Calculated properties

[HSE06] Ag2Te in C2/c, no spin: ΔHf = -0.11 eV atom⁻¹; vs lab value: Ag2Te (P21/c): formation enthalpy = -36 kJ/mol (298.15 K)
[r2SCAN+rVV10] tetragonal BaAuTl3 in I4mm: ΔHf = -0.40 eV atom⁻¹
[r2SCAN] cubic TiMo3 in Fm-3m: ΔHf = -0.10 eV atom⁻¹
[HSE06] Pb2Ta2O7 in Ima2: ΔHf = -2.32 eV atom⁻¹
[r2SCAN+rVV10] orthorhombic Li5Pt2 in Cmmm: ΔHf = -0.41 eV atom⁻¹
[r2SCAN+rVV10] tetragonal RbF3 in I41/amd: ΔHf = -1.46 eV atom⁻¹
[r2SCAN] ThPtGe in F-43m: ΔHf = -0.69 eV atom⁻¹
[r2SCAN] orthorhombic Sm2AlGe2 in Immm: ΔHf = -0.82 eV atom⁻¹
[r2SCAN+rVV10] hexagonal La6YI in P-6m2: ΔHf = -0.29 eV atom⁻¹
[r2SCAN+rVV10] tetragonal Ba2NbO2F4 in I4/mmm: ΔHf = -3.71 eV atom⁻¹
[r2SCAN+rVV10] BaSeO3 in P21/m: ΔHf = -2.12 eV atom⁻¹; vs lab value: formation enthalpy = -1041 kJ/mol, or -2.157 eV per atom
[r2SCAN+rVV10] Mg3ONBr in R3m: ΔHf = -1.73 eV atom⁻¹
[r2SCAN+rVV10] tetragonal ordered Hg0.25Zn0.75O in I-4m2: ΔHf = -1.28 eV atom⁻¹
[optB86b-vdW] Pb3Se2Br2 in R-3m: ΔHf = -0.70 eV atom⁻¹
[HSE06] orthorhombic BiAlO3 in Cmcm: ΔHf = -1.83 eV atom⁻¹
[r2SCAN] tetragonal LuAuTe2 in P-421m: ΔHf = -0.93 eV atom⁻¹